Calculated properties

Ta2NbCN2 in Cm (Cm order with 44% unlike pairs) was studied in optB88-vdW (remark: doubtful: it includes the strain energy of another functional's geometry), where its formation energy equals -1.05 eV per atom.

Within r2SCAN, GeSi7C8 in P3m1 is found to have a formation energy of -0.26 eV per atom.

manganese aluminum boride MAB phase was studied in MACE-MPA-0 (machine-learned potential), where its formation energy equals -0.51 eV per atom.

WTaN2 in #25 was studied in r2SCAN (remark: doubtful: it includes the strain energy of another functional's geometry), where its formation energy equals -0.78 eV per atom.

Nb2Li16N8O in #148 was studied in PBE, where its formation energy equals -0.93 eV per atom.

Within PBEsol, BiLa2FeO6 in #148 is found to have a formation energy of -2.32 eV per atom.

Within r2SCAN, Ga2InBiO6 in #164 (remark: doubtful: it includes the strain energy of another functional's geometry) is found to have a formation energy of -1.76 eV per atom.

Within PBE, Co4Fe3Y2B3 in #191 is found to have a formation energy of -0.33 eV per atom.

Within PET-OMat-S (machine-learned potential), Nb3Hf2C2N3 in #12 is found to have a formation energy of -1.10 eV per atom.

Within PBE, ScSbSeTe2 in #160 (remark: doubtful: it includes the strain energy of another functional's geometry) is found to have a formation energy of -0.74 eV per atom.

Within PBEsol, InBiN2 in #123 is found to have a formation energy of 0.54 eV per atom.

Within PBEsol, Ga7Pt3 in #229 is found to have a formation energy of -0.54 eV per atom.

Mn2Fe2SrO8 in #148 was studied in PBE+U, where its formation energy equals -1.91 eV per atom.

HfTiGa4 in Pmmm was studied in PBE, where its formation energy equals -0.29 eV per atom.

Within PBEsol, GeBi2Te4 in #119 is found to have a formation energy of -0.04 eV per atom. Experimentally, GeBi2Te4 (R-3m) has a formation enthalpy of -149.8 kJ/mol (298 K, EMF).

Within AM05, Ni2IrGeSi2 in #6 (remark: doubtful: it includes the strain energy of another functional's geometry) is found to have a formation energy of -0.48 eV per atom.

Within LDA, SiGe3 in #115 is found to have a formation energy of 0.01 eV per atom.

Within PBE, hafnium titanate in #115 is found to have a formation energy of -3.18 eV per atom. As measured, HfTiO4 (orthorhombic alpha-PbO2 type, disordered, Pbcn) has a formation enthalpy of -2034 kJ/mol (powder, 298 K, oxide-melt solution calorimetry with tabulated oxide enthalpies).

Bi2S2Te in #109 was studied in r2SCAN+D3(BJ), where its formation energy equals -0.16 eV per atom.

Zr5CN4 in #87 was studied in MACE-MPA-0 (machine-learned potential), where its formation energy equals -1.62 eV per atom.

NiRhAl3 in P3m1 was studied in SevenNet-l3i5 (machine-learned potential), where its formation energy equals -0.78 eV per atom.

Within PET-OMat-S (machine-learned potential), Ga3Sb2PAs4 in #160 is found to have a formation energy of -0.04 eV per atom.

Cu2Mg2CO in R3m was studied in PBEsol, where its formation energy equals -0.20 eV per atom.

Within LAK, PtPdSi in Amm2 (remark: doubtful: it includes the strain energy of another functional's geometry) is found to have a formation energy of -0.61 eV per atom.

TiTaMoAl9 in Fmm2 was studied in r2SCAN (remark: doubtful: it includes the strain energy of another functional's geometry), where its formation energy equals -0.40 eV per atom.

GaInS2 in #160 was studied in PBEsol+D3(BJ), where its formation energy equals -0.69 eV per atom.

Ge5Si9 in #160 was studied in AM05 (remark: doubtful: it includes the strain energy of another functional's geometry), where its formation energy equals 0.02 eV per atom.

Within SCAN, Ti2ZrPb3O9 in #25 (remark: doubtful: it includes the strain energy of another functional's geometry) is found to have a formation energy of -2.66 eV per atom.

Mn2CoFe in #225 was studied in MACE-MPA-0 (machine-learned potential), where its formation energy equals 0.01 eV per atom.

Al5Cu2Ag2Rh in #8 was studied in PBEsol (remark: doubtful: it includes the strain energy of another functional's geometry), where its formation energy equals -0.29 eV per atom.

Within PET-OMat-S (machine-learned potential), NiCu2Al in R-3m is found to have a formation energy of -0.02 eV per atom.

Within PBE, AlSc3O6 in #8 is found to have a formation energy of -3.30 eV per atom.